formula; space group; case; theory; remark; result; observed
rhombohedral Ga3In4P5As2; No. 160; -; PW91; -; mean atomic volume 25.3 Å3/atom; -
Mg3Cu2P2S; P4/mmm; -; PET-OMAD-S (machine-learned potential); -; mean atomic volume 15.7 Å3/atom; -
trigonal ordered Cd0.5Zn0.5O; No. 156; -1.5% (0001) biaxial strain; DFT-HSE06; -; calculated band gap 0.84 eV; -
α-HFeO2; -; +2% (010) biaxial strain; DFT-PBE; -; "unit-cell edge length a 10.22 Å; lattice parameter b 2.988 Å; c 4.748 Å; theoretical density 4.071 g cm⁻³; mean nearest-neighbour (NN) spacing 1.441 Å; d_min(H–first shell) 0.987 Å"; "HFeO2 (Pnma): a = 9.956, b = 3.021, c = 4.608 Å (295 K, on the paper's own axes); unstrained HFeO2 (goethite (α), Pnma): density = 4.3 g/cm³"
orthorhombic TaTiC2; No. 59; +0.8% [100] uniaxial strain; WC; -; near-Fermi-level density of states (DOS, window half-width ≈ 0.2 eV) 0.304 states/eV per atom; -
insoluble anhydrite (calcium sulfate); -; uniaxial strain ∥ [100]: +1.6%, transverse dimensions constant; DFT-r2SCAN; -; "mean nearest-neighbour (NN) spacing 1.622 Å; d_min(S–first shell) 1.476 Å; maximum first-shell S–neighbour separation r_max 1.477 Å"; -
rhombohedral ordered Ge0.75Si0.25; No. 166; +1.5% (0001) biaxial strain; DFT-PBE; -; lowest zone-centre optic mode frequency (negative when imaginary) 53.70 cm⁻¹; -
tetragonal magnesium sulfate; No. 82; -; PET-OMat-S (machine-learned potential); -; mean atomic volume 17.9 Å3/atom; MgSO4 (Pnma): volume = 11.35 Å³/atom (diffraction)
TiSiC2; R3m; on the lattice of HfSiC2; PBE0; -; calculated minimum direct energy gap 2.863 eV; -
cubic TaBaO3; No. 221; -; DFT-PBE; -; "near-Fermi-level density of states (DOS, window half-width ≈ 0.2 eV) 0.244 states/eV per atom; G_VRH 92.86 GPa; Young's modulus (Voigt–Reuss–Hill average) 237.2 GPa; stiffness matrix element C11 340.4 GPa; stiffness matrix element C12 96.06 GPa; stiffness matrix element C44 77.20 GPa"; -
monoclinic ordered Si2.5Ge0.5Sb4; No. 6; -; DFT-PBE; -; near-Fermi-level density of states (DOS, window half-width ≈ 0.4 eV) 0.329 states/eV per atom; -
GaIn3N4; P3m1; -; PET-OMAD-S (machine-learned potential); -; mean atomic volume 14.5 Å3/atom; -
niobium disulfide; -; 2D sheet; DFT-PBEsol; -; "near-Fermi-level density of states (DOS, window half-width ≈ 0.2 eV) 0.853 states/eV per atom; in-plane ⟨Y_2D⟩ 93.63 N/m"; -
rhombohedral ordered RuGe0.75Si0.25; No. 146; -2.25% (0001) biaxial strain; HSE06@PBE; doubtful: the k-points may have missed a band edge, or a crossing of bands; calculated minimum direct energy gap 0.455 eV; -
cubic HgSr; No. 221; -; DFT-PBE; without LO-TO splitting; highest optical phonon frequency at Γ 81 cm⁻¹; -
trigonal HgCdSSe; No. 156; -; DFT-r2SCAN; without LO-TO splitting; highest optical phonon frequency at Γ 255 cm⁻¹; -
orthorhombic MoSiC2; No. 38; Pm configuration, 67% heteroatomic pairs; DFT-PBE; -; "theoretical density 5.180 g cm⁻³; mean nearest-neighbour (NN) spacing 1.948 Å"; -
trigonal K2Sb2Al2O7; No. 164; -; DFT-PBEsol; -; mean atomic volume 17.2 Å3/atom; volume = 17.00 Å³/atom (293 K, diffraction)
rhombohedral AgNaClBr; No. 160; -; DFT-PBEsol; -; "harmonic mean of the directional hole effective masses 1.099 m₀; G_VRH 9.84 GPa; Young's modulus (Voigt–Reuss–Hill average) 26.95 GPa; stiffness matrix element C11 48.74 GPa; stiffness matrix element C12 30.02 GPa"; -
monoclinic silver chromite; No. 12; -2% (100) biaxial strain; optB88-vdW; -; net magnetic moment μ 0.00 μB per atom; -
TaWTi2Si4; Pmm2; -1% biaxial strain in the (100) plane; DFT-PBEsol; -; mean atomic volume 14.7 Å3/atom; -
8H-silicon carbide; No. 186; uniaxial strain ∥ [0001]: -4.5%, transverse dimensions constant; DFT-PBEsol; -; "harmonic mean of the directional hole effective masses 0.534 m₀; elastic strain energy 39.26 meV per atom; uniaxial stress (+ tensile, − compressive) -26.69 GPa"; unstrained SiC (alpha, wurtzite, P63mc): hole mass = 1 m_e (300 K)
RbSn2P3O12; R-3; -0.8% uniaxial strain along [0001]; DFT-r2SCAN; -; "unit-cell edge length a 8.360 Å; c 23.92 Å; theoretical density 4.183 g cm⁻³; mean nearest-neighbour (NN) spacing 1.659 Å; d_min(Sn–first shell) 2.021 Å; maximum first-shell Sn–neighbour separation r_max 2.047 Å"; "unstrained RbSn2P3O12 (NASICON type, R-3): density = 4.187 g/cm³ (single crystal, 298 K, X-ray density, single-crystal X-ray diffraction); unstrained RbSn2P3O12 (R-3): a = 8.34, c = 24.007 Å (293 K, diffraction)"
cubic cesium lead fluoride; No. 221; +0.5% [001] uniaxial strain; mBJ; -; calculated minimum direct energy gap 3.959 eV; -